Simulation summary

We ran LDA on CsMn2P2 (I4/mmm) (+1.6% biaxial strain in the (001) plane) and found that its N(E) within ~0.2 eV of E_F is 0.651 states/eV per atom, its electron spin polarization in an energy window around E_F is -70.24 %, its largest single-site spin moment (m_max) is 1.933 Bohr magnetons, its E_strain is 4.512 meV atom⁻¹ and its ⟨σ_∥⟩ (tension positive) is 1.989 GPa. Experimentally, CsMn2P2 (I4/mmm) has an ordered moment of 2.94 μB (for Mn, at 3.5 K, by neutron diffraction, on a powder).
When MnB2 (P6/mmm) is calculated with PBEsol (remark: not the ground state), the N(E) within ~0.2 eV of E_F is 0.311 states/eV per atom, the average v_F is 4.994 10⁵ m/s, the electron spin polarization in an energy window around E_F is -1.55 % and the largest single-site spin moment (m_max) is 1.720 Bohr magnetons. Measurements on MnB2 (P6/mmm) find an ordered moment of 2.6 μB (powder, for Mn, neutron diffraction).
When VInS2Se2 (P3m1) (on the lattice of BiVS2Se2) is calculated with PBE+D3(BJ), the N(E) within ~0.2 eV of E_F is 0.535 states/eV per atom, the electron spin polarization in an energy window around E_F is -17.58 % and the largest single-site spin moment (m_max) is 0.826 Bohr magnetons.
We ran SCAN on B2 PdMn (remark: not the ground state) and found that its N(E) within ~0.2 eV of E_F is 0.504 states/eV per atom, its electron spin polarization in an energy window around E_F is -46.50 % and its largest single-site spin moment (m_max) is 4.142 Bohr magnetons. When PdMn (P4/mmm) is measured, the ordered moment is 4.4 μB (for Mn, neutron diffraction).
We ran PBEsol+D3 on Bi3Ga2In (P3m1) (-1.6% biaxial strain in the (0001) plane) and found that its N(E) within ~0.2 eV of E_F is 0.116 states/eV per atom.
We ran PBE on Pb2Ge5C (P3m1) and found that its N(E) within ~0.2 eV of E_F is 0.298 states/eV per atom.
When PdSrO2 (P4/mmm) is calculated with PBEsol, the N(E) within ~0.2 eV of E_F is 0.518 states/eV per atom and the average v_F is 2.545 10⁵ m/s.
We ran vdW-DF2 on TiZr2HfSi4 (Pm) (+1% biaxial strain in the (001) plane) and found that its N(E) within ~0.2 eV of E_F is 0.299 states/eV per atom, its E_strain is 2.439 meV atom⁻¹ and its ⟨σ_∥⟩ (tension positive) is 2.198 GPa.